[PET-OMAD-S (machine-learned potential)] GaAlNP in No. 156, biaxial ε∥ = -1%, (101̄0) plane (remark: without LO-TO splitting): highest zone-center phonon frequency = 673 cm-1
[DFT (PBE)] β-Y₂Si₂O₇, ε_[010] = +1.5%, uniaxial (remark: without LO-TO splitting): highest zone-center phonon frequency = 1047 cm-1
[DFT-LDA] Ga₂AlPAs₂ in No. 156 (remark: without LO-TO splitting): highest zone-center phonon frequency = 419 cm-1
[DFT-LDA] CdZnSeTe in No. 25, biaxial ε∥ = +1%, (001) plane (remark: without LO-TO splitting): highest zone-center phonon frequency = 192 cm-1
[PET-OMat-S (machine-learned potential)] Pt₂Ni₂GeSi₃ in No. 6 (remark: without LO-TO splitting): highest zone-center phonon frequency = 393 cm-1
[DFT (PBE)] In₂GaP₃ in No. 20 (remark: without LO-TO splitting): highest zone-center phonon frequency = 338 cm-1
[PET-OMat-S (machine-learned potential)] Ga₆N₅P in No. 156 (remark: without LO-TO splitting): highest zone-center phonon frequency = 673 cm-1
[PET-OMAD-S (machine-learned potential)] CuGaBTe₄ in No. 82 (remark: without LO-TO splitting): highest zone-center phonon frequency = 558 cm-1
[DFT (r2SCAN)] TiS in No. 187 (remark: without LO-TO splitting): highest zone-center phonon frequency = 377 cm-1
[PET-OMat-S (machine-learned potential)] Zn₂SeTe in No. 156 (remark: without LO-TO splitting): highest zone-center phonon frequency = 197 cm-1
[PET-OMat-S (machine-learned potential)] PtPdMn₄ in No. 166 (remark: not the ground state; without LO-TO splitting): highest zone-center phonon frequency = 324 cm-1
[DFT (PBE)] Cs₂SnBr₆ in No. 225 (remark: without LO-TO splitting): highest zone-center phonon frequency = 196 cm-1; vs measured: highest zone-centre phonon = 222 cm⁻¹ (298 K, nu3 (t1u) mode)
[DFT (PBEsol)] SnSi₇ in No. 215, under uniaxial strain of +1.5% in the [110] direction, other dimensions fixed (remark: without LO-TO splitting): highest zone-center phonon frequency = 468 cm-1
[DFT (PBE)] SnGeO₄ in No. 65, biaxial ε∥ = +3%, (010) plane (remark: without LO-TO splitting): highest zone-center phonon frequency = 704 cm-1
[DFT (r2SCAN)] In₂GaPAs₂ in No. 156 (remark: without LO-TO splitting): highest zone-center phonon frequency = 356 cm-1
[PET-OMat-S (machine-learned potential)] WTcO₆ in No. 123 (remark: without LO-TO splitting): highest zone-center phonon frequency = 935 cm-1
[DFT-LDA] KLi2BN2 in I4/mmm (remark: without LO-TO splitting): highest zone-center phonon frequency = 1715 cm-1
[SevenNet-0 (machine-learned potential)] BiAsO₄ in No. 82, under 0.5 GPa (remark: without LO-TO splitting): highest zone-center phonon frequency = 774 cm-1
[DFT (PBE)] ZrTiO₄ in No. 65, ε_[001] = -0.75%, uniaxial (remark: without LO-TO splitting): highest zone-center phonon frequency = 762 cm-1; vs measured: unstrained ZrTiO4 (zirconium titanate, Zr/Ti disordered, Pbcn): highest zone-centre phonon = 790 cm⁻¹ (powder, Raman spectroscopy)
[DFT (PBEsol)] BaPbTi2O6 in P4/mmm (remark: without LO-TO splitting): highest zone-center phonon frequency = 686 cm-1
[DFT (PBE)] α-Ti (remark: without LO-TO splitting): highest zone-center phonon frequency = 182 cm-1
[optB88-vdW] Li₃NbS₄ in No. 215, biaxial ε∥ = +2.25%, (001) plane (remark: without LO-TO splitting): highest zone-center phonon frequency = 479 cm-1
[r²SCAN+D3(BJ)] CdSnO₂ in No. 99, under 2 GPa (remark: without LO-TO splitting): highest zone-center phonon frequency = 505 cm-1
[DFT (PBEsol)] zinc blende CdS (remark: without LO-TO splitting): highest zone-center phonon frequency = 232 cm-1; vs measured: CdS (F-43m): highest zone-centre phonon = 246 cm⁻¹ (film, 4.1 nm, 100 K, in situ resonant Raman)